Calculated properties

We ran r2SCAN meta-GGA on Zr2Ag2Al (P-3m1) and found that its volume is 19.5 Å³ per atom.

We ran r2SCANh on PdPtTi4Sn14O40 (P-1) and found that its volume is 11.5 Å³ per atom.

When As2S3 (P63cm) is calculated with r2SCAN+rVV10, the volume is 25.6 Å³ per atom. In experiments on As2S3 (P21/c), the volume is 23.38 Å³/atom (diffraction).

We ran HSE06 hybrid DFT on wurtsalt ZnZrN2 (P3m1) and found that its volume is 12.2 Å³ per atom.

When Hf3N (R-3m) is calculated with r2SCAN meta-GGA, the volume is 17.2 Å³ per atom.

We ran r2SCAN meta-GGA on RbNaTiGeO5 (Cmme) and found that its volume is 14.6 Å³ per atom.

We ran r2SCAN meta-GGA on Sr5NiPd2Zn2 (Pnma) and found that its volume is 28.6 Å³ per atom.

When TaAs (P63/mmc) is calculated with r2SCAN meta-GGA, the volume is 17.6 Å³ per atom.

We ran r2SCAN meta-GGA on Ba6ZnSnO2 (Amm2) and found that its volume is 33.3 Å³ per atom.

We ran r2SCAN meta-GGA on ScAl(BO3)2 (P2/c) and found that its volume is 9.0 Å³ per atom.

When CaMg3S4 (R-3m) is calculated with r2SCAN meta-GGA, the volume is 18.9 Å³ per atom.

When ScTa24As16S16 (Pm) is calculated with r2SCAN meta-GGA, the volume is 18.1 Å³ per atom.

We ran r2SCAN meta-GGA on Fe8Al2Si (C2/m) and found that its volume is 12.0 Å³ per atom.

When CuTaO3 (R-3c) is calculated with HSE06 hybrid DFT, the volume is 11.1 Å³ per atom.

We ran r2SCAN meta-GGA on Zr3Si4Se (I-4m2) and found that its volume is 17.7 Å³ per atom.

We ran r2SCAN meta-GGA on In2Zr6As3S6 (P63/m) and found that its volume is 23.1 Å³ per atom.